{"compound": "Na4TeO5", "space_group": "P-1", "method": "SevenNet-0 (machine-learned potential)", "average volume per atom [A^3/atom]": 12.8, "observed": "volume = 11.88 Å³/atom (diffraction)"}
{"compound": "MoWO5", "space_group": "Pmc21", "method": "GGA-PBEsol", "average volume per atom [A^3/atom]": 16.7}
{"compound": "Sn2GeSe3", "space_group": "P-3m1", "method": "DFT-LDA", "average volume per atom [A^3/atom]": 23.9}
{"compound": "TiSiC2", "space_group": "P3m1", "system": "biaxial ε∥ = -0.75%, (0001) plane", "method": "MACE-MPA-0+D3(BJ) (machine-learned potential)", "average volume per atom [A^3/atom]": 11.3}